First-principles data

* GeN2Zn [R-3m], ε_biax = +2% in the (10-10) plane: r2SCAN meta-GGA V/N 9.8 Å³/atom; vs measured: unstrained GeN2Zn (Pna21): volume = 11.40 Å³/atom (diffraction)
* MgPb2Zn2S5 [R3m]: DFT (PBEsol) V/N 19.8 Å³/atom
* GeNiPd [P4/nmm]: PET-OMat-S (machine-learned potential) V/N 13.8 Å³/atom
* C3ClN [P21/m]: rVV10 V/N 17.1 Å³/atom
* Cl2F2RbSc [P4/mmm]: HSE06 hybrid DFT V/N 23.5 Å³/atom
* CdHgS4Zn2 [R3m]: r2SCAN meta-GGA V/N 22.5 Å³/atom
* HfO3Sn [P21/m]: r2SCAN meta-GGA V/N 14.4 Å³/atom
* HfN6Ta2Zr3 [P-6m2]: HSE06 hybrid DFT V/N 11.3 Å³/atom
* AuIn5Y [P4/mmm]: DFT-LDA V/N 23.1 Å³/atom
* Hf2Se [P63/mmc]: WC V/N 20.4 Å³/atom
* TiRuCoGa [F-43m]: SevenNet-0 (machine-learned potential) V/N 13.5 Å³/atom
* Ca2PF [Pmmn]: SevenNet-l3i5 (machine-learned potential) V/N 22.0 Å³/atom